Calculated properties

With MS-PBEl, we obtain for Ir3CoW2 (space group R-3m, No. 166) (remark: not the ground state) a N(E) within ~0.2 eV of E_F of 1.076 states/eV per atom, a spin polarisation near the Fermi level of -32.41 % and a largest atomic spin magnetic moment of 1.334 μ_B.
Calculations on Al2GaBN4 (space group I-4, No. 82) with SOGGA yield a frequency of the lowest Γ-point optical mode (negative values denote imaginary frequencies) of 281.1 cm⁻¹, a direction-averaged optical dielectric constant of 5.186, a long-wavelength index of refraction (isotropic average) of 2.277 and a n_e − n_o of 0.014.
Calculations on GeSi6C (space group R3m) (+2.4% uniaxial strain along [1-100], other dimensions held) with DFT (LDA) yield a N(E) within ~0.2 eV of E_F of 0.037 states/eV per atom, an energy relative to the unstrained structure of 5.802 meV atom⁻¹ and an applied uniaxial stress (σ > 0 for tension) of 4.336 GPa.
With SOGGA, we obtain for CaPb2Br6 (space group R-3m) a calculated band gap E_g of 2.54 eV.
Calculations on InCuCa2S4 (space group I-42m, No. 121) with DFT-PBEsol yield a Hill shear modulus of 5.87 GPa, an aggregate Young's modulus Y (VRH) of 16.99 GPa, a single-crystal elastic constant C11 of 57.58 GPa, a single-crystal elastic constant C12 of 52.81 GPa and a single-crystal elastic constant C13 of 49.65 GPa.
Calculations on AgPt7 (space group Fm-3m, No. 225) with DFT-r2SCAN yield a N(E) within ~0.2 eV of E_F of 1.231 states/eV per atom.
Calculations on AlY2Si2 (space group Immm, No. 71) with vdW-DF3-opt1 yield a cell volume per atom of 20.0 Å^3/atom. Measurements on it find a volume of 20.17 Å³/atom (diffraction).
With HSE12+SOC, we obtain for Zn2Pt4La (space group I4/mmm, No. 139) (in the LaNi4Zn2 lattice) a N(E) within ~0.2 eV of E_F of 0.346 states/eV per atom.